First-principles data

Compound & Symmetry & Case & Functional & Remark & Result & observed \\
\hline
TaNbMoP3 & P3m1, No. 156 & - & DFT (PBE) & - & density of states within about 0.2 eV of the Fermi level 0.380 states/eV per atom & - \\
Hf2TaNbC4 & Imma, No. 74 & Imma order with 46% unlike pairs & DFT (PBEsol) & - & formation energy -0.88 eV per atom & - \\
wurtzite BN & - & - & TPSS & - & computed smallest direct gap 8.466 eV & BN (hexagonal (h-BN), P63/mmc): smallest direct gap 6.45 eV (film, doped, 300 K, photocurrent excitation spectroscopy) \\
In2NiF5 & Cmcm, No. 63 & - & PBE+U & - & lattice constant a 9.662 Å; lattice constant b 5.897 Å; lattice constant c 8.386 Å & - \\
NbS2Cl2 & C2/m & -2.4% uniaxial strain along [100], other dimensions held & GLLB-SC & - & hole mass (harmonic mean over directions) 2.263 m_e & - \\
MgZr2N3I & P4/mmm & - & PET-OMAD-S (machine-learned potential) & - & formation energy -1.39 eV per atom & - \\
orthorhombic BaTiO3 & - & - & r2SCAN0 & - & computed smallest direct gap 5.071 eV & BaTiO3 (tetragonal, P4mm): smallest direct gap 3.13 eV (single crystal, 298 K, from k^2 extrapolation, optical absorption edge) \\
TiCoGa5 & P4/mmm, No. 123 & -1% uniaxial strain along [001] & PET-OMAD-S (machine-learned potential) & - & volume 14.7 Å³ per atom & - \\
Cd3B2Sn3C2 & P-6m2, No. 187 & +1.6% biaxial strain in the (0001) plane & SevenNet-l3i5 (machine-learned potential) & - & volume 18.6 Å³ per atom & - \\
Cu3Au-type Ag3Au & - & - & DFT (PBE) & - & density 12.14 g/cm³; mean distance to the nearest neighbour 2.930 Å; lattice constant a 4.144 Å; mean distance from the Au site to its 12 nearest neighbours 2.930 Å & - \\
Hf4C3N & R-3m, No. 166 & +2.4% biaxial strain in the (11-20) plane, other dimensions held & DFT (PBE) & - & computed band gap 0.00 eV & - \\
Cd5S3Te2 & R3m, No. 160 & - & PET-OMat-S (machine-learned potential) & - & formation energy -0.53 eV per atom & - \\
MnCo2 & P-3m1 & - & MEAM (force field) & - & volume 11.4 Å³ per atom & - \\
Ti3C2 MXene & P63/mmc & - & vdW-DF-C09 & doubtful: it includes the strain energy of another functional's geometry & formation energy -0.83 eV per atom & - \\
NbGe2Sb & R3m, No. 160 & - & RPBE & - & volume 21.7 Å³ per atom & - \\
PtNiGeSi & P21/m & +3% uniaxial strain along [010] & r2SCAN meta-GGA & - & volume 14.4 Å³ per atom & - \\
CdZn2S3 & R3, No. 146 & - & HSE06@PBE & - & computed band gap 2.61 eV & - \\
Rb2KFeF6 & Fm-3m & on the lattice of Rb2KScF6 & r2SCAN meta-GGA & doubtful & hole mass (harmonic mean over directions) 3.574 m_e & - \\
wurtzite InN & P6_3mc, No. 186 & - & r2SCAN meta-GGA & - & lattice constant a 3.548 Å; lattice constant c 5.723 Å; density 6.860 g/cm³; mean distance to the nearest neighbour 2.161 Å; shortest distance from In to another atom 2.161 Å & a = 3.54, c = 5.74 Å (wurtzite), density 6.78 g/cm³ (wurtzite) \\
ZrTiO4 & P-4m2, No. 115 & - & DFT (PBEsol) & - & volume 10.4 Å³ per atom & - \\
Sn2CSi & R3m, No. 160 & - & DFT (PBE) & - & volume 21.9 Å³ per atom & - \\
HfTi2SiO8 & C2/m, No. 12 & - & mBJ & - & hole mass (harmonic mean over directions) 2.690 m_e & - \\
ZrO2 & P42/nmc & +1% biaxial strain in the (001) plane & DFT (PBE) & without LO-TO splitting & highest zone-center phonon frequency 608 cm⁻¹ & unstrained ZrO2 (tetragonal, P42/nmc): highest zone-centre phonon 648 cm⁻¹ (powder, Raman spectroscopy) \\
Ba2SrTi3O9 & Cmmm & -1.2% uniaxial strain along [100] & r2SCAN meta-GGA & - & computed band gap 2.18 eV & - \\
Ba2SmFe3O7 & Fmm2, No. 42 & - & PBE+U & - & formation energy -2.49 eV per atom & - \\
HfTi2VO8 & P-4m2, No. 115 & +3.6% biaxial strain in the (001) plane, other dimensions held & PET-OMat-S (machine-learned potential) & - & energy relative to the unstrained cell 37.03 meV/atom; mean in-plane stress, positive in tension 11.77 GPa & - \\
SnPbGe2 & Pmm2, No. 25 & - & DFT (PBEsol) & - & lowest optical phonon at the zone centre (negative if imaginary) 27.25 cm⁻¹ & - \\
VNiSi & F-43m, No. 216 & - & DFT (PBEsol) & - & density of states within about 0.2 eV of the Fermi level 1.325 states/eV per atom; mean Fermi velocity 1.431 10⁵ m/s; spin polarisation near the Fermi level 78.63 %; largest spin moment on one atom 0.728 μB & - \\
Mn3Cd3O8 & C2/m, No. 12 & -0.75% uniaxial strain along [010] & DFT (PBEsol) & - & largest spin moment on one atom 3.594 μB; energy relative to the unstrained cell 0.258 meV/atom; uniaxial stress, positive in tension -0.736 GPa & - \\
FePt2Ni & P4/mmm, No. 123 & -1% uniaxial strain along [001] & EAM (force field) & - & volume 12.7 Å³ per atom & - \\
GeSi2N4 & Pm, No. 6 & +1.2% biaxial strain in the (100) plane & PET-OMAD-S (machine-learned potential) & - & energy relative to the unstrained cell 3.876 meV/atom; mean in-plane stress, positive in tension 4.658 GPa & - \\
WGeSi & I4mm, No. 107 & +0.75% biaxial strain in the (001) plane & DFT (PBE) & without LO-TO splitting & highest zone-center phonon frequency 357 cm⁻¹ & - \\